compound	symmetry	system	observed	method	result
H2PbFe2As2O10	C2/m	-1% biaxial strain in the (100) plane	-	DFT-PBE	longest As bond length in the first coordination shell 1.771 angstrom; (100) out-of-plane strain 0.710 %
Au2CuSn3	C2/m	-	-	PET-MAD-S 1.6 (machine-learned potential)	enthalpy of formation -0.08 eV per atom
ordered GaTe0.5S0.5	R-3m	-	-	DFT-PBE	cell volume per atom 22.1 Å³ per atom
cubic PbHfO3	-	-	PbHfO3 (Pbam): volume = 14.12 Å³/atom (diffraction)	DFT-PBEsol	cell volume per atom 14.0 Å³ per atom